First-principles data

At the GGA-PBE level, CuAgBrI (R3m, No. 160) shows a theoretical E_gap of 0.65 eV. According to LDA, inverse perovskite Sc3InN has a lattice parameter a of 4.368 Å, a ρ of 5.253 g/cm3 and a nearest-neighbor distance averaged over all atoms of 2.365 Å. In experiments on it, a = 4.448 Å (cubic). At the rev-vdW-DF2 level, Sc2Ge2S5 (P-3m1, No. 164) shows a me* of 0.38 m_e. According to PBE+U, Bi2Mn4O9 (Pbam, No. 55) has a formation energy from the elements of -1.81 eV per atom. At the PET-MAD-S 1.6 (machine-learned potential) level, GaIn2N3 (P3m1, No. 156) shows a VRH shear modulus G of 64.85 GPa, a Young's modulus (Voigt–Reuss–Hill average) of 170.2 GPa, an elastic tensor component C11 of 239.7 GPa, an elastic tensor component C12 of 110.6 GPa, an elastic tensor component C13 of 94.56 GPa and an elastic tensor component C33 of 284.6 GPa. According to GGA-PBE, VSiC2 (P-4m2, No. 115) (remark: doubtful) has a DOS spin polarization near EF of 26.05 %. According to GGA-PBEsol, MoC (F-43m, No. 216) has a density of states within about 0.2 eV of the Fermi energy of 0.592 states/eV per atom. At the vdW-DF level, Sc3RuC4 (Immm, No. 71) shows a theoretical E_gap of 0.00 eV. At the MACE-MPA-0 (machine-learned potential) level, ordered Mg0.25Zn0.75Se (Cm, No. 8) shows a min. optical phonon freq. at Γ (imag. as negative) of 50.81 cm^-1. At the revPBE level, TiWO5 (Amm2) (+4.5% uniaxial strain along [001]) (remark: doubtful) shows a density of states within about 0.2 eV of the Fermi energy of 0.079 states/eV per atom. At the GGA-PBEsol level, Pb2ScNbO6 (Amm2) (+1.5% uniaxial strain along [100]) shows a lattice parameter a of 8.153 Å, a unit-cell edge length b of 5.767 Å, a cell length c of 5.865 Å, a ρ of 7.806 g/cm3, a nearest-neighbor distance averaged over all atoms of 2.033 Å and a minimum first-shell distance around Nb of 1.865 Å. According to GFN1-xTB (tight binding), PbSi7 (Pm, No. 6) has a VRH shear modulus G of 31.55 GPa, a Young's modulus (Voigt–Reuss–Hill average) of 81.54 GPa, a ν (Hill average) of 0.292, a longitudinal sound velocity vl (polycrystalline) of 5.553 km/s, a polycrystalline transverse sound velocity of 3.010 km/s and a Debye temperature ΘD from the average sound velocity of 346.4 K. According to r²SCAN, a sheet of P has a conduction band minimum below the vacuum level of 4.13 eV. According to PET-OMAD-S (machine-learned potential), AgNbO3 (Cmcm, No. 63) (-1% [001] uniaxial strain) has an average volume per atom of 11.9 Å³ per atom. Measurements on unstrained AgNbO3 (Pbcm) find a volume of 12.15 Å³/atom (292 K, diffraction). At the PBE+D3(BJ) level, SiF4 (I4/mmm, No. 139) (pressure: 2 GPa) shows an average volume per atom of 10.7 Å³ per atom. In the lab, SiF4 (I-43m) at ambient pressure shows a volume of 15.83 Å³/atom (diffraction). According to MACE-MPA-0+D3(BJ) (machine-learned potential), ScAuH2F2 (R3m, No. 160) (pressure: 3 GPa) has an average volume per atom of 12.1 Å³ per atom. According to GGA-PBE, Ta6GaPb (Pm-3) (on the lattice of V6GaPb) has a density of states within about 0.2 eV of the Fermi energy of 1.181 states/eV per atom. According to SevenNet-0 (machine-learned potential), Sr2RuSnO6 (P4/mcc) has an average volume per atom of 13.3 Å³ per atom. At the PET-OMat-S (machine-learned potential) level, GeSi2C2Sn (Imm2, No. 44) shows a min. optical phonon freq. at Γ (imag. as negative) of 89.56 cm^-1. At the r²SCAN level, MgZnO2 (R3m) shows a formation energy from the elements of -2.23 eV per atom. At the LAK level, ordered BaTe0.25Se0.75 (Pm-3m, No. 221) shows an average volume per atom of 39.9 Å³ per atom. At the r²SCAN level, a sheet of ScBiSb2Te6 shows a me* of 0.26 m_e. According to vdW-DF-cx, Sr2HfTiO6 (P4/mmm, No. 123) (remark: doubtful: it includes the strain energy of another functional's geometry) has a formation energy from the elements of -3.64 eV per atom. According to PET-OMat-S (machine-learned potential), a 2D sheet of HfTaSe4 has a min. optical phonon freq. at Γ (imag. as negative) of 67.69 cm^-1. At the PET-OMat-S (machine-learned potential) level, rock salt CdTe (Fm-3m, No. 225) (-1.5% [110] uniaxial strain) shows an average volume per atom of 28.7 Å³ per atom. Experimentally, unstrained CdTe (F-43m) has a volume of 34.01 Å³/atom (diffraction). According to GLLB-SC, ScYAl2O6 (P-3m1, No. 164) ((0001) plane strained biaxially by -1%) has a directional harmonic mean hole mass ⟨1/mh*⟩⁻¹ of 1.297 m_e. At the GGA-PBE level, PbCl2-type BaF2 shows a me* of 0.46 m_e. According to HSEsol, ordered Sc0.75In0.25N (C2/m, No. 12) (pressure: 6 GPa) has a theoretical E_gap of 1.99 eV. According to GFN1-xTB (tight binding), Ga3AlP3As (Cm, No. 8) (+3% [010] uniaxial strain) has an energy relative to the unstrained structure of 5.686 meV per atom and a stress along the uniaxial loading direction (positive for tension) of 2.671 GPa. At the LDA level, ordered Sn0.5Ge0.5O2 (Cmmm, No. 65) (remark: without LO-TO splitting) shows a top zone-centre optical mode of 794 cm^-1. At the LAK level, CaMnFeAs2 (I-4m2, No. 119) shows a density of states within about 0.2 eV of the Fermi energy of 0.482 states/eV per atom, a DOS spin polarization near EF of -1.74 % and a largest atomic spin magnetic moment of 3.304 μ_B. At the SevenNet-0+D3(BJ) (machine-learned potential) level, ordered HgSe0.25Te0.75 (P-43m, No. 215) (under uniaxial strain of -3.6% in the [111] direction, other dimensions fixed) shows an energy relative to the unstrained structure of -4.598 meV per atom and a stress along the uniaxial loading direction (positive for tension) of -0.949 GPa.